Computed values

vdW-DF-cx run on boron phosphide (space group P63/mmc), uniaxially strained by +1% along [1-100] finished: cell volume per atom = 15.9 A^3/atom [observed: unstrained BP (F-43m): volume = 11.77 Å³/atom (diffraction)]
PET-MAD-S 1.6+D3(BJ) (machine-learned potential) run on SrBiS2F (space group P4/nmm) finished: cell volume per atom = 22.6 A^3/atom [observed: volume = 22.98 Å³/atom (300 K, diffraction)]
DFT-LDA run on ZrSi2N4 (space group I-42d) finished: cell volume per atom = 10.2 A^3/atom
DFT (PBE) run on Zn2GeSiN4 (space group Pc), -0.5% (100) biaxial strain finished: cell volume per atom = 11.0 A^3/atom
PET-OMAD-S (machine-learned potential) run on InAlPAs (space group R3m) finished: cell volume per atom = 24.1 A^3/atom
SevenNet-0 (machine-learned potential) run on NbVP2 (space group Imm2), -3% biaxial strain in the (001) plane finished: cell volume per atom = 14.5 A^3/atom
PET-OMat-S (machine-learned potential) run on RbNbF3 (space group Pm-3m), at a pressure of 12 GPa finished: cell volume per atom = 15.4 A^3/atom
DFT (PBE) run on CdHgZn2S4 (space group P3m1), at a pressure of 4 GPa finished: cell volume per atom = 21.9 A^3/atom
PET-MAD-S 1.6 (machine-learned potential) run on normal spinel magnesium indium sulfide finished: cell volume per atom = 22.5 A^3/atom [observed: volume = 21.80 Å³/atom (diffraction)]
DFT (PBE) run on ZnHfF6 (space group Fm-3m), -2.4% (110) biaxial strain finished: cell volume per atom = 16.4 A^3/atom
DFT (PBEsol) run on NaGeI3 (space group R3m) finished: cell volume per atom = 40.5 A^3/atom
MACE-MPA-0 (machine-learned potential) run on K6TaNbS16 (space group C2) finished: cell volume per atom = 26.8 A^3/atom
PET-OMat-S (machine-learned potential) run on Ta3NbV2N6 (space group P321) finished: cell volume per atom = 10.9 A^3/atom
MACE-MPA-0 (machine-learned potential) run on IrMoO5 (space group Amm2), +4.5% biaxial strain in the (001) plane finished: cell volume per atom = 14.6 A^3/atom
DFT (PBE) run on Ge3Si (space group C2/m), -3% biaxial strain in the (001) plane finished: cell volume per atom = 22.1 A^3/atom
PBEsol+D3 run on β-GaS (space group P63/mmc) finished: cell volume per atom = 21.0 A^3/atom [observed: volume = 21.57 Å³/atom (diffraction)]
revTPSS run on NaF2H (space group R-3m) finished: cell volume per atom = 12.1 A^3/atom [observed: volume = 11.98 Å³/atom (diffraction)]
DFT (PBE) run on sodium lanthanum titanate (space group I-42m), +1.2% (100) biaxial strain finished: cell volume per atom = 12.0 A^3/atom
DFT (PBEsol) run on MnFe2Pt4Pd5 (space group Pmmm) finished: cell volume per atom = 14.2 A^3/atom
DFT (PBE) run on CdMnTe2 (space group P3m1) (remark: not the ground state) finished: cell volume per atom = 33.8 A^3/atom
DFT (PBE) run on diniobium carbide (space group P-3m1), +1% (0001) biaxial strain finished: cell volume per atom = 14.5 A^3/atom
SevenNet-0+D3(BJ) (machine-learned potential) run on MgSiNSb (space group P3m1), uniaxially strained by -1% along [0001] (remark: doubtful: it relaxed to a cell whose proportions differ from the given one's by over 8%) finished: cell volume per atom = 18.6 A^3/atom
MACE-MPA-0 (machine-learned potential) run on In6AlGaS8 (space group Amm2) finished: cell volume per atom = 26.9 A^3/atom
DFT (PBE) run on Sr3Fe2Ni4P6 (space group Immm) finished: cell volume per atom = 16.9 A^3/atom
DFT (PBEsol) run on MgCdSSe (space group P3m1) finished: cell volume per atom = 25.4 A^3/atom
PET-MAD-S 1.6 (machine-learned potential) run on cubic strontium fluoride finished: cell volume per atom = 16.2 A^3/atom [observed: volume = 16.26 Å³/atom (diffraction)]
MACE-MPA-0 (machine-learned potential) run on LaFeS3 (space group R3m), at a pressure of 4.5 GPa (remark: doubtful: it relaxed to a cell whose proportions differ from the given one's by over 8%) finished: cell volume per atom = 19.1 A^3/atom
r2SCAN meta-GGA run on InGaNAs (space group R3m) finished: cell volume per atom = 19.1 A^3/atom
DFT-LDA run on SnHg2Se2Te (space group P3m1) finished: cell volume per atom = 24.6 A^3/atom
PET-OMAD-S+D3(BJ) (machine-learned potential) run on willemite-II silicon nitride (space group I-43d), -4.5% (110) biaxial strain finished: cell volume per atom = 8.9 A^3/atom [observed: unstrained Si3N4 (P63/m): volume = 10.40 Å³/atom (295 K, diffraction)]
PET-OMAD-S (machine-learned potential) run on 3C-SiC (space group F-43m), +1.5% biaxial strain in the (110) plane finished: cell volume per atom = 10.6 A^3/atom [observed: unstrained SiC (F-43m): volume = 10.35 Å³/atom (diffraction)]
PET-OMat-S (machine-learned potential) run on orthorhombic chromium monoboride finished: cell volume per atom = 8.3 A^3/atom [observed: volume = 8.55 Å³/atom (diffraction)]